[LDA] Se8Sn3Ti [P-3m1, No. 164], -1% axial strain in the [1-100] direction: computed Eg = 0.00 eV
[LDA] ordered In0.5Ga0.5Se0.5Te0.5 [Pbcm, No. 57]: computed Eg = 0.00 eV
[PBE] N7Ti4V2Zr [R3m, No. 160], under biaxial strain of -1% in the (0001) plane: computed Eg = 0.00 eV
[WC] Mg2AlNbO6 [R3], R3 order with 23% unlike pairs: computed Eg = 3.60 eV
[B3PW91] 4H-carbon, +0.8% axial strain in the [0001] direction: computed Eg = 6.72 eV [experiment: unstrained C (diamond, Fd-3m): band gap = 5.47 eV]
[HSE06@PBE] ordered InTe0.25Se0.375S0.375 [P3m1, No. 156]: computed Eg = 0.67 eV
[HSE06@PBE] Al2InN4Y [Pmmm, No. 47], at 2.5 GPa: computed Eg = 2.17 eV
[LDA] HgSeSnTe, two-dimensional crystal, -0.75% in-plane uniaxial strain perpendicular to the shortest lattice vector: computed Eg = 0.00 eV
[LDA] Ti6GaSb [P-6m2], at 5 GPa: computed Eg = 0.00 eV
[HSE06] CuBiSCl2 [Cmcm]: computed Eg = 1.62 eV [experiment: band gap = 1.25 eV (orthorhombic Cmcm, powder, UV-vis-NIR diffuse reflectance)]
[vdW-DF2] CuAu-ordered copper indium diselenide, at 1.5 GPa: computed Eg = 0.00 eV [experiment: CuInSe2 (phase not stated) at ambient pressure: band gap = 1.05 eV (direct, low temperature)]
[GW (G0W0@PBE)] ordered In1.5Ga0.5O3 [R3, No. 146], under biaxial strain of -2.4% in the (0001) plane: computed Eg = 2.96 eV
[r2SCAN] Ba2LaO6Ta [R-3, No. 148], at 8 GPa: computed Eg = 4.22 eV
[PBEsol] HfO2 [Pca21]: computed Eg = 4.27 eV [experiment: HfO2 (phase not stated): band gap = 5.9 eV]
[HSE06@PBE] ordered ZnGe0.5Si0.5N2 [P21, No. 4], biaxially strained by +1% in the (001) plane, cell otherwise fixed: computed Eg = 4.17 eV
[r2SCAN] TaP [I41md], -2.4% uniaxial strain along [100], other dimensions held: computed Eg = 0.00 eV [experiment: unstrained TaP (I41md): band gap = 0 eV (metallic, no gap)]
[PBEsol] ordered Cd0.25Mg0.75O [Amm2, No. 38]: computed Eg = 1.71 eV
[PBEsol] AlNa3P2 [C2/c, No. 15], under biaxial strain of -3% in the (001) plane (remark: doubtful: it relaxed to a cell whose proportions differ from the given one's by over 8%): computed Eg = 1.47 eV
[HSE06] antifluorite magnesium plumbide, at 6 GPa: computed Eg = 0.26 eV
[HSE06] Al6P5As [P3m1]: computed Eg = 2.35 eV
[PBEsol] ordered Cd0.5Mg1.5SnO4 [Imm2, No. 44], sheared by +0.75% between the [010] and [100] axes: computed Eg = 2.02 eV
[revPBE] AlGaN2 [R-3m]: computed Eg = 1.99 eV
[r2SCAN] Cd5Te6Zn [P31m, No. 157], under biaxial strain of +1% in the (0001) plane: computed Eg = 1.24 eV
[optB86b-vdW] Bh CoPt [P-6m2], on the lattice of CoAg: computed Eg = 0.00 eV [experiment: unstrained CoPt (P4/mmm): band gap = 0 eV (metallic, no gap)]